Task: estimate the LDA result for NaNbO₂ (P6₃/mmc, No. 194).
Answer: volume 10 Å³ per atom
In the lab, it shows a volume of 11.01 Å³/atom (diffraction).

Task: estimate the PET-OMAD-S (machine-learned potential) result for Ga₃BP₄ (P4̄3m, No. 215).
Answer: volume 18 Å³ per atom

Task: estimate the r²SCAN result for hexagonal close-packed Mg.
Answer: volume 23 Å³ per atom
In experiments on it, the volume is 23.79 Å³/atom (diffraction).

Task: estimate the GGA-PBE result for B2 CoAl (uniaxial [110] strain of +0.75%).
Answer: volume 12 Å³ per atom